When Co (cubic close-packed (fcc), nanocrystalline, Fm-3m) is measured, the ordered moment is 1.8 μB (film, 21.6 nm, for Co, 300 K, SQUID magnetometry).
Q: What does DFT-PBEsol give for β-cobalt (uniaxial [110] strain of -1.5%, laterally clamped)?
A: The N(E) within ~0.2 eV of E_F is 1.127 states/eV per atom, the mean Fermi velocity ⟨v_F⟩ is 3.768 10⁵ m/s, the spin polarization near the Fermi level is -73.23 %, the largest local spin magnetic moment μ_spin is 1.603 Bohr magnetons, the energy difference ΔE with respect to the unstrained lattice is 3.566 meV per atom and the uniaxial stress (tension positive) is -7.226 GPa.